DFT-LDA gives PbF<sub>4</sub> [I4/mmm] (lattice parameters set to SnF<sub>4</sub> values) a calculated minimum direct band gap of 2.276 eV. rev-vdW-DF2 predicts that CuGe<sub>2</sub>Zn<sub>3</sub>O<sub>6</sub> [P4mm] (pressure: 3 GPa) has a V/N of 13.2 Å³ per atom. DFT (PBEsol) gives ZrMoN2 [P-6m2] (at 2.5 GPa) a V/N of 10.6 Å³ per atom. MACE-MPA-0 (machine-learned potential) predicts that Ni<sub>2</sub>InSn [Fm-3m] has a shear modulus (VRH average) of 15.58 GPa, an aggregate Young's modulus Y (VRH) of 44.61 GPa, a ν<sub>H</sub> of 0.432, a longitudinal wave velocity of the polycrystalline aggregate of 3.763 km/s, a transverse acoustic velocity v<sub>T</sub> in polycrystalline form of 1.302 km/s and an elastic Debye temperature θ<sub>D</sub> of 175.4 K. PET-OMat-S (machine-learned potential) predicts that PtAgCuTa [Pmmm] has a V/N of 16.2 Å³ per atom. DFT (PBEsol) predicts that LiSbS<sub>2</sub> [P4/mmm] (pressure: 4 GPa) has a V/N of 18.5 Å³ per atom. DFT (PBE) gives CaCoO2 [P4/mmm] (+0.8% uniaxial strain along [100]) a V/N of 11.8 Å³ per atom. DFT (PBEsol) gives Mn<sub>4</sub>HgPb [P-6m2] (ε<sub>biax</sub> = -2.4% in the (10-10) plane) a V/N of 15.8 Å³ per atom. PET-OMAD-S (machine-learned potential) gives NbMoN<sub>2</sub> [P-3m1] (-4.5% axial strain in the [0001] direction) a strain energy of 40.57 meV/atom and an axial stress under uniaxial loading (tensile positive) of -27.86 GPa. spline MEAM (force field) gives 2H-Si (ε<sub>biax</sub> = +1.2% in the (0001) plane) a frequency of the lowest Γ-point optical mode (negative values denote imaginary frequencies) of 160.2 cm^-1. DFT-LDA predicts that Mg<sub>3</sub>Al<sub>4</sub> [C2/m] (ε<sub>biax</sub> = +1% in the (001) plane) has a N(E<sub>F</sub>) of 0.390 states/eV per atom, a strain energy of 1.225 meV/atom and a direction-averaged in-plane stress σ<sub>ip</sub> (positive for tension) of 0.920 GPa. rSCAN predicts that bcc Fe [Im-3m] has a V/N of 11.6 Å³ per atom. Experimentally, it has a volume of 11.76 Å³/atom (298 K, diffraction). DFT (PBE) predicts that AgInBi2 [Immm] (+1% biaxial strain in the (001) plane) has a d<sub>max</sub> from Bi to its first coordination shell of 3.576 Å and a lattice strain Δd/d<sub>0</sub> of the (001) planes of -1.427 %. BLYP gives CoNiSn2 [Pnnm] a calculated bandgap of 0.00 eV. DFT (PBEsol) gives Ru<sub>3</sub>Pt [Pm-3m] a density of states within about 0.2 eV of the Fermi energy of 0.987 states/eV per atom, a Fermi-surface average of v<sub>F</sub> of 6.135 10⁵ m/s, a shear modulus (VRH average) of 210.4 GPa, an aggregate Young's modulus Y (VRH) of 522.3 GPa, a C<sub>11</sub> of 547.3 GPa and a C<sub>12</sub> of 231.0 GPa. MACE-MPA-0 (machine-learned potential) gives IrCo<sub>2</sub>Si<sub>6</sub> [P-3m1] a shear modulus (VRH average) of 47.51 GPa, an aggregate Young's modulus Y (VRH) of 131.0 GPa, a C<sub>11</sub> of 255.0 GPa, a C<sub>12</sub> of 142.9 GPa, a C<sub>13</sub> of 141.4 GPa and a C<sub>33</sub> of 260.9 GPa. SevenNet-0 (machine-learned potential) predicts that CaAgGaSb<sub>2</sub> [P3m1] has a V/N of 27.8 Å³ per atom. DFT (PBEsol) gives Hf<sub>2</sub>Y [R-3m] a density of states within about 0.2 eV of the Fermi energy of 1.213 states/eV per atom and a Fermi-surface average of v<sub>F</sub> of 2.982 10⁵ m/s. GFN1-xTB (tight binding) gives Pb<sub>5</sub>SeTe<sub>4</sub> [R-3m] (-4.5% axial strain in the [11-20] direction) a V/N of 28.9 Å³ per atom. HSE06@PBE predicts that CaPbZr2O6 [P4/mmm] has a calculated minimum direct band gap of 4.248 eV. BLYP predicts that MgCd<sub>2</sub>SeTe<sub>2</sub> [P3m1] has a calculated minimum direct band gap of 0.628 eV. rVV10 gives TiS<sub>2</sub> [P6<sub>3</sub>/mmc] (-1.5% strain along [0001], no Poisson relaxation) (remark: without LO-TO splitting) a top zone-centre optical mode of 372 cm^-1. DFT (PBE) gives CoNiGeSi [Pmn21] (-1.2% uniaxial strain along [010]) a density of states within about 0.2 eV of the Fermi energy of 0.381 states/eV per atom, a strain energy of 0.463 meV/atom and an axial stress under uniaxial loading (tensile positive) of -1.110 GPa. DFT (PBEsol) gives 4H-SiC [P63mc] (+1.6% biaxial strain in the (11-20) plane) a length of lattice vector a of 3.117 Å, a c lattice constant of 10.26 Å, a calculated density of 3.120 g/cm^3, a nearest-neighbor distance averaged over all atoms of 1.898 Å, a minimum first-shell distance around Si of 1.897 Å and a d<sub>max</sub> from Si to its first coordination shell of 1.924 Å. When unstrained SiC (4H, P63mc) is measured, a = 3.081, c = 10.085 Å and the density is 3.21 g/cm³. PBE+D3(BJ) gives V<sub>2</sub>SSe<sub>3</sub> [P3m1] (lattice parameters set to W<sub>2</sub>SSe<sub>3</sub> values) a density of states within about 0.2 eV of the Fermi energy of 0.369 states/eV per atom, a near-E<sub>F</sub> spin polarization of -17.95 % and a largest local spin magnetic moment μ<sub>spin</sub> of 0.832 μB. PW91 gives GaAl<sub>3</sub>O<sub>6</sub> [Cm] (-0.8% axial strain in the [001] direction) a V/N of 10.0 Å³ per atom. DFT-LDA predicts that Hg<sub>2</sub>CdTe<sub>3</sub> [C2] (ε<sub>biax</sub> = -1.2% in the (001) plane) has a V/N of 28.7 Å³ per atom. DFT (PBEsol) predicts that an isolated sheet of SnSiSSe<sub>3</sub> (lattice parameters set to SnGeSSe<sub>3</sub> values) (remark: doubtful) has an ionization energy of 5.66 eV. SevenNet-l3i5 (machine-learned potential) gives MnFe<sub>2</sub>Pd<sub>4</sub>Pt<sub>5</sub> [Pmm2] a bulk elastic modulus of 212 GPa. HSE06 hybrid DFT gives half-Heusler TiPtGe a calculated minimum direct band gap of 2.600 eV. HSE06@PBE predicts that an isolated sheet of SrBi<sub>2</sub>O<sub>4</sub> (under an in-plane biaxial strain of +1.5%) has a calculated bandgap of 4.11 eV. SCAN predicts that NbTi<sub>3</sub>Si<sub>4</sub> [Pmmm] (remark: doubtful: it includes the strain energy of another functional's geometry) has an E<sub>f</sub> of -0.48 eV/atom.